Simulation summary

[HSE] kesterite CZTSe (space group #82), +3% [100]/[001] shear strain: calculated smallest direct gap = 0.743 eV; vs experiment: unstrained Cu2ZnSnSe4 (tetragonal, I-4): band gap = 1.0 eV
[PET-OMat-S (machine-learned potential)] MnFe2PtPd2 (space group #10) (remark: not the ground state): volume = 14.2 Å³/atom
[LDA] SiBi4Te7 (space group #164), +1.5% biaxial (0001) strain at constant perpendicular cell length: calculated band gap = 0.46 eV
[HSE06+D3] HfZrSeO5 (space group Pm), -1.5% uniaxial strain along [010], other dimensions held: calculated smallest direct gap = 1.792 eV, energy relative to the unstrained cell = 3.334 meV/atom, uniaxial stress, positive in tension = -4.990 GPa
[r²SCAN] Pt2Al (space group #62), (100) biaxial strain, ε = +0.5%: longest distance from Al to its first shell of neighbours = 2.918 Å, strain normal to the (100) plane = -0.498 %
[r²SCAN] B1 cadmium oxide, (001) biaxial strain, ε = +1%: density = 8.006 g/cm³, mean distance to the nearest neighbour = 2.339 Å, shortest distance from Cd to its first shell of neighbours = 2.339 Å, longest distance from Cd to its first shell of neighbours = 2.386 Å, strain normal to the (001) plane = -0.963 %; vs experiment: unstrained CdO (rock-salt, Fm-3m): density = 8.15 g/cm³
[r²SCAN] Be3ZnSTe3 (space group #160): bulk modulus = 63 GPa
[SevenNet-l3i5+D3(BJ) (machine-learned potential)] delafossite copper indium oxide (space group #166), -1% uniaxial strain parallel to [1-100]: energy relative to the unstrained cell = 0.491 meV/atom, uniaxial stress, positive in tension = -1.132 GPa
[r²SCAN] Fe3Sn2 (space group #166), 6 GPa: density of states within about 0.2 eV of the Fermi level = 0.443 states/eV per atom, spin polarisation near the Fermi level = -11.99 %, largest spin moment on one atom = 2.383 μB; vs experiment: Fe3Sn2 (R-3m) at ambient pressure: ordered moment = 2.1 μB (single crystal, for Fe, 5 K, saturation magnetization per Fe)
[PET-OMAD-S (machine-learned potential)] MgHg2Zn3S6 (space group Cm) (remark: without LO-TO splitting): top optical phonon = 367 cm-1
[PET-MAD-S 1.6 (machine-learned potential)] BaAl2S4 (space group I422): volume = 25.8 Å³/atom
[r²SCAN+rVV10] Nb2MoSe4Te2 (space group #187): energy of formation = -0.75 eV/atom
[r²SCAN] AgRh2CoAl4 (space group #166): density of states within about 0.2 eV of the Fermi level = 0.503 states/eV per atom
[PBE0] PCl2 (space group #2): calculated band gap = 4.10 eV
[HSE] OsIn2 (space group #70): calculated smallest direct gap = 1.244 eV
[TPSSh] CuNCO (space group #11): calculated smallest direct gap = 4.042 eV
[HSE] HfTi3WC5 (space group #160) (remark: doubtful: it includes the strain energy of another functional's geometry): energy of formation = -0.81 eV/atom
[GGA-PBEsol] Co2Pd3Ni3 (space group #6): density of states within about 0.2 eV of the Fermi level = 1.083 states/eV per atom, spin polarisation near the Fermi level = -73.93 %, largest spin moment on one atom = 1.931 μB
[AM05] chalcopyrite silver aluminum sulfide (space group #122), (100) biaxial strain, ε = -1%: energy relative to the unstrained cell = 0.950 meV/atom, mean in-plane stress, positive in tension = -0.698 GPa
[r²SCAN+SOC] FeRhPt (space group #107), +2.4% [001]/[100] shear strain (remark: not the ground state): density of states within about 0.2 eV of the Fermi level = 0.957 states/eV per atom, largest spin moment on one atom = 3.232 μB, largest orbital moment on one atom, in size = 0.056 μB
[r²SCAN] Ta3Pt3Cu4 (space group #156): energy of formation = 0.01 eV/atom
[GLLB-SC] Zr4Rh4SbAs3 (space group #215): hole mass (harmonic mean over directions) = 0.349 m_e
[r²SCAN] BaAg2SiO3Se (space group #35), (100) biaxial strain, ε = -1%: mean electron mass = 0.34 m_e
[Vashishta (force field)] silicon carbide (space group #156), +2% uniaxial strain parallel to [1-100]: volume = 10.4 Å³/atom; vs experiment: unstrained SiC (R3m): volume = 10.36 Å³/atom (diffraction)
[HSEsol] GaB3N2P2, 2D sheet, uniaxially strained in-plane by +1%, normal to a shortest lattice vector: calculated band gap = 2.51 eV
[GGA-PBEsol] ScZr2In3 (space group #65), (010) biaxial strain, ε = -3.6%: volume = 20.5 Å³/atom
[GGA-PBEsol] HfAlCN (space group #156): density of states within about 0.2 eV of the Fermi level = 0.380 states/eV per atom
[SevenNet-l3i5 (machine-learned potential)] Ba2NbSnO6 (space group #123): lowest optical phonon at the zone centre (negative if imaginary) = 74.30 cm⁻¹
[r²SCAN+rVV10] C2H5N3O3 (space group #9) (remark: doubtful: it includes the strain energy of another functional's geometry): energy of formation = -0.47 eV/atom
[HSE] Na4Ba2SrCaBi4 (space group #12): energy of formation = -0.82 eV/atom
[HSE] chromium ditelluride (space group #12), collinear up-up-down state: largest spin moment on one atom = 3.133 μB
[r²SCAN] CdCu4O5 (space group I4/mmm): density of states within about 0.2 eV of the Fermi level = 0.582 states/eV per atom